[PET-MAD-S 1.6 (machine-learned potential)] magnesium carbonate [P321], -1% [0001] uniaxial strain: strain energy Es = 0.446 meV per atom, applied uniaxial stress (σ > 0 for tension) = -1.522 GPa
[PET-OMAD-S (machine-learned potential)] Ag3CuAl4 [P4/mmm] (remark: without LO-TO splitting): highest optical phonon frequency at Γ = 393 1/cm
[PBEsol] WC-type NbN [P-6m2], +1.5% shear strain between [11-20] and [1-100] (remark: doubtful): unscreened plasma energy averaged over polarisation directions = 1.666 eV; vs expt.: NbN (Fm-3m): plasma energy 9.15 eV (film, Drude-Lorentz fit to a published dielectric function)
[PET-OMAD-S (machine-learned potential)] TlInS [Cmcm], -0.8% biaxial strain in the (001) plane: strain energy Es = 0.859 meV per atom, half-trace of the in-plane stress tensor (compression negative) = -0.665 GPa
[SOGGA] Au1 Mg1 Rb1 Te2 [Cmme]: lowest ω_opt(Γ) (< 0 if imaginary) = -28.48 1/cm, relative permittivity εr (electronic contribution, averaged over directions) = 6.322, directionally averaged long-wavelength refractive index = 2.514
[r²SCAN-L] phosphorus trichloride [P-1]: average electron effective mass = 1.06 m0
[PET-MAD-S 1.6 (machine-learned potential)] HfSc3Ga4Sb4 [I4mm]: ΔHf = -0.51 eV/atom
[LDA] Mg1 Se2 Te2 Zn3 [Cm]: average electron effective mass = 0.12 m0